Formula & Space group & System & Functional & Remark & Result & expt. \\
\hline
MoHf2SiC4 & P3m1, no. 156 & - & r2SCAN+SOC & doubtful: it includes the strain energy of another functional's geometry & formation energy -0.08 eV per atom & - \\
Al2Ga2N3As & Cmm2, no. 35 & with the lattice vectors of Ga2Al2N3P & HSE06 & without LO-TO splitting & ω_max(Γ) 612 cm⁻¹ & - \\
Sr3PbSe4 & Pmmm & - & PET-OMat-S (machine-learned potential) & - & mean atomic volume 31.1 Å^3/atom & - \\
Zr8LiPdAg2 & I4/mmm & - & PET-OMat-S (machine-learned potential) & without LO-TO splitting & ω_max(Γ) 380 cm⁻¹ & - \\
ZnMg2O3 & C2/m, no. 12 & - & HSE06 & - & mean atomic volume 9.4 Å^3/atom & - \\
Hf3Te2Se & R32, no. 155 & - & PBEsol & without LO-TO splitting & ω_max(Γ) 204 cm⁻¹ & - \\
AuNbTa & P4/nmm, no. 129 & - & PBEsol & - & formation energy -0.14 eV per atom & - \\
half-Heusler PtTiGe & - & +1.5% axial strain in the [110] direction & GW (G0W0@HSE06) & - & calculated band gap 1.39 eV & - \\
PbZrY & P4/nmm, no. 129 & - & HSE06 & - & formation energy -0.57 eV per atom & - \\
Ga2InBP3Sb & Amm2, no. 38 & - & PBEsol & - & incompressibility 80 GPa & - \\
Pd2YAg & P4/mmm, no. 123 & - & LDA & - & calculated band gap 0.00 eV & - \\
WO3 & Pbcn, no. 60 & - & PBEsol & - & mean atomic volume 13.7 Å^3/atom & WO3 (P21/c): volume 13.24 Å³/atom (diffraction) \\